Simulation summary

We ran PBEsol on ZnTe in P6_422 (remark: doubtful: it includes the strain energy of another functional's geometry) and found that its energy relative to zinc blende is 128.4 meV/atom.
We ran PBEsol on a nanosheet of LaLuGeI2 (+1.2% biaxial strain in its plane) and found that its ⟨dNN⟩ is 3.023 Å, its thickness d from the bottommost to the topmost atom is 7.075 Å, its d_min(Ge–first shell) is 2.875 Å and its maximum distance from Ge to its first-shell neighbors is 3.000 Å.
When ordered Ge0.25Si0.75O2 in C2 (-1% biaxial strain in the (001) plane) is calculated with PBEsol, the directional harmonic mean hole mass ⟨1/mh*⟩⁻¹ is 2.352 m₀.
We ran LDA on Cd3SiGe2N6 in C2/m and found that its electron effective mass is 0.16 m₀.
We ran PBEsol on Sr2ZrSnO6 in P4/m (-1% biaxial strain in the (110) plane) and found that its c-axis length is 4.115 Å, its D_calc is 5.980 g cm⁻³, its ⟨dNN⟩ is 2.160 Å, its d_min(Sn–first shell) is 2.032 Å, its maximum distance from Sn to its first-shell neighbors is 2.064 Å and its out-of-plane strain ε⊥ for the (110) orientation is 0.603 %.
When Sn2TiMo2S10 in P-3m1 is calculated with LDA, the N(E) within ~0.4 eV of EF is 0.362 states/eV per atom.
We ran LDA on B4 MgO and found that its ΔE relative to P42/mnm is -32.23 meV/atom.
When RbZnF3 in Pm-3m (on the lattice of RbNiF3) is calculated with LDA, the calculated band gap is 3.96 eV.
We ran MACE-MPA-0 (machine-learned potential) on Mg4PbSi in R3m and found that its E_f is 0.05 eV per atom.
When NaZn2BO3F2 in R-3c (at 5 GPa) is calculated with PBEsol+D3 (remark: doubtful: it includes the strain energy of another functional's geometry), the enthalpy difference with respect to the R32 structure is 0.370 meV/atom.
When GeSn7 in P-43m is calculated with r2SCAN, the N(E) within ~0.2 eV of EF is 0.055 states/eV per atom.
When BaO2 (I4/mmm) is measured, the highest zone-centre phonon is 843 cm⁻¹ (powder, Raman). When tetragonal BaO2 is calculated with PBE+D3 (remark: without LO-TO splitting), the top zone-centre optical mode is 872 1/cm.
When MnCoNi2 in Pmmm (-0.5% uniaxial strain along [100]) is calculated with PBEsol, the N(E) within ~0.4 eV of EF is 1.275 states/eV per atom, the maximum local spin moment is 2.714 μ_B, the ΔE vs. the undeformed cell is 0.264 meV/atom and the tension-positive uniaxial stress is -1.461 GPa.
When MgZn2S3 in P3m1 is calculated with WC (remark: doubtful: it includes the strain energy of another functional's geometry), the E_f is -1.02 eV per atom.
Experimentally, BaAgBi (P63/mmc) has a volume of 32.17 Å³/atom (293 K, diffraction). When BaAgBi in P63/mmc is calculated with r2SCAN, the volume per atom is 33.4 Å³/atom.
When LaPbPI2 in P-6m2 is calculated with rVV10, the N(E) within ~0.2 eV of EF is 0.234 states/eV per atom.
We ran LDA on ScInAlN3 in C2/m (-3.6% biaxial strain in the (100) plane, other dimensions held) (remark: doubtful) and found that its directional harmonic mean hole mass ⟨1/mh*⟩⁻¹ is 0.445 m₀ and its ΔE vs. the undeformed cell is 50.28 meV/atom.
When RbKS3 in Cmc2_1 (-3% uniaxial strain along [001]) is calculated with GLLB-SC, the calculated band gap is 2.85 eV.
When W3MoSe8 in Pmm2 (+2% biaxial strain in the (010) plane, other dimensions held) is calculated with optB88-vdW, the calculated Eg (direct) is 1.200 eV.
We ran rev-vdW-DF2 on WMo3STe7 in Pm (+2.25% shear strain between [010] and [001]) and found that its calculated band gap is 0.00 eV.
When PdNi3Ge2Si2 in Pm (+1% uniaxial strain along [001]) is calculated with PBEsol, the volume per atom is 13.2 Å³/atom.
When AgAuCuSn in P3m1 is calculated with PBEsol, the volume per atom is 17.5 Å³/atom.
When PbCdTe2O6 in Pm is calculated with PBEsol, the volume per atom is 16.1 Å³/atom.
When CuNiSe2 in P3m1 is calculated with PET-OMat-S (machine-learned potential), the G_Hill is 6.36 GPa, the Hill Young's modulus EH is 18.55 GPa, the elastic stiffness coefficient c11 is 76.59 GPa, the elastic stiffness coefficient c12 is 65.78 GPa, the elastic stiffness coefficient c13 is 69.66 GPa and the elastic stiffness coefficient c33 is 106.9 GPa.